DFT results

DFT (r2SCAN) gives the (0001) surface plane of Ba2RhPd (No. 164) (remark: perhaps lowered by a distortion) a surface energy of 0.63 J/m2. DFT (r2SCAN) predicts that the (011) surface plane of Ho2Pt (No. 62) has a surface energy of 1.24 J/m2. r2SCAN+U gives CaMnSi2O6 (C2/c) a magnetic moment of 0.00 μB/atom. DFT (r2SCAN) predicts that Na4Ta3B8 (No. 164) has a volume of 13.3 Å³/atom. DFT (r2SCAN) predicts that ReNiSiP (No. 31) has a formation energy of -0.46 eV/atom. HSE06+D3 predicts that BSe (No. 166) has a computed least direct gap of 3.89 eV and a density of 4.84 g/cm³. r2SCAN+rVV10 gives La38As31Te10 (No. 12) a density of 5.94 g/cm³, an energy above competing phases of 37 meV/atom, a cohesive energy of 5.37 eV/atom and a states at Fermi level of 0.08 per eV per atom. DFT-PBEsol gives the (211) surface plane of NiRhAl2 (No. 225) (nonmagnetic calculation) a surface energy of 2.08 J/m2. DFT (r2SCAN) predicts that the (10-12) surface of Sc3NiPt2 (P-3m1) (no spin) has a surface energy of 1.34 J/m2. DFT (r2SCAN) predicts that the (0001) surface of AgSbO3 (R-3c) has a surface energy of 1.05 J/m2. DFT (r2SCAN) predicts that SrCaYRuO6 (Pc) has a density of 5.20 g/cm³, an energy above competing phases of 17 meV/atom and a cohesive energy of 5.86 eV/atom. r2SCAN+rVV10 predicts that CsTa4Te8 (No. 187) has a formation energy of -0.52 eV/atom. DFT (r2SCAN) gives the (310) surface of Ni3InN (Pm-3m) (no spin) a surface energy of 1.41 J/m2. G0W0 from r2SCAN predicts that defect chalcopyrite ZnGa2Se4 (I-4) (start: r²SCAN) has a least direct gap by G0W0 from r2SCAN of 2.95 eV and an excess of the least direct gap over the band gap by G0W0 from r2SCAN of 0.00 eV. In experiments on it, the band gap is 2.2 eV (defect chalcopyrite, 298 K, approximate). DFT (r2SCAN) gives LuAg4Sc3S8 (No. 156) a density of 4.86 g/cm³, an energy above competing phases of 8 meV/atom and a cohesive energy of 4.65 eV/atom. DFT (r2SCAN) gives Nb14O17 (Cmmm) a shear modulus of 93 GPa and a Young's modulus of 244 GPa. r2SCAN+rVV10 gives the (041) surface plane of Na2Ba9Sn3O4 (No. 65) a surface energy of 0.64 J/m2. r2SCAN+rVV10 predicts that Rb3Sc8S12 (P2/m) has a volume of 22.5 Å³/atom. r2SCAN+rVV10 predicts that a neutral Te vacancy in Mg7Zn2As2Te6 (P-4m2) has a change of the net moment by a vacancy of 0.00 μB. a hydrogen-like model (on r2SCAN+rVV10's band mass) gives a Cl_Se center in zincblende CdSe (remark: a hydrogen-like estimate) a defect's deepest level by HSE06, from the nearer band edge of 0.01 eV and a Cl's donor level below the conduction-band bottom, by HSE06 of 0.01 eV. DFT (r2SCAN) gives the (10-16) surface plane of Ti3C (No. 164) a surface energy of 2.05 J/m2. DFT (r2SCAN) gives Tc3Ge5 (No. 118) a volume of 15.3 Å³/atom. hybrid DFT (HSE06) gives Cs2Ca2SbAs (No. 51) a computed least direct gap of 2.27 eV and a computed band gap with spin-orbit coupling of 2.07 eV. hybrid DFT (HSE06) gives Cu2ZnSnS4 (I-42m) a formation energy of -0.59 eV/atom. Measurements on Cu2ZnSnS4 (I-4) find a formation enthalpy of -467.6 kJ/mol.